First-principles data

Crystal	Symmetry	Case	Functional	Remark	Result	measured
TaBiS4	Cmmm	-	GGA-PBE	doubtful	average DOS within approximately ±0.2 eV of the Fermi level 0.134 states/eV per atom	-
PtBaGe	P-6m2	in the BaPtSb lattice	GGA-PBE	-	average DOS within approximately ±0.2 eV of the Fermi level 0.935 states/eV per atom	-
body-centered cubic Mo	-	-	GGA-PBE	-	average DOS within approximately ±0.2 eV of the Fermi level 0.632 states/eV per atom; ⟨v_F⟩ 7.829 10⁵ m/s; VRH shear modulus G 120.8 GPa; Young's modulus E in the Hill approximation 313.8 GPa; elastic modulus C11 465.0 GPa; elastic modulus C12 157.8 GPa	shear modulus = 125 GPa (polycrystal, 293 K), Young's modulus = 329 GPa (fibre), C11 = 460 GPa (bcc), C12 = 158 GPa (single crystal, 300 K)
MoW	Cmmm	+1.6% [001] uniaxial strain	LDA (VWN)	-	average DOS within approximately ±0.2 eV of the Fermi level 0.569 states/eV per atom; ⟨v_F⟩ 7.610 10⁵ m/s	-